DFT results

According to DFT-r2SCAN, MgMnO3 (R-3) has a max. atomic spin moment ms of 2.795 μ_B. Measurements on MgMnO3 (R-3) find an ordered moment of 2.527 μB (for Mn, 3 K, powder neutron diffraction). At the DFT (LDA) level, In5P2As2Sb (I-4m2) shows a shear modulus (VRH average) of 27.88 GPa, a polycrystalline Young's modulus (Hill) of 72.49 GPa, a C11 of 103.9 GPa, a C12 of 29.90 GPa, a C13 of 47.91 GPa and a C33 of 84.19 GPa. According to MACE-MPA-0+D3(BJ) (machine-learned potential), the (10-10) surface of wurtzite CdTe (P63mc) (12.1 Å film) has a surface energy γ of 0.30 J/m^2. According to DFT-PBEsol, Nb2Cr2CN (P4mm) has a volume per atom of 11.1 Å^3/atom.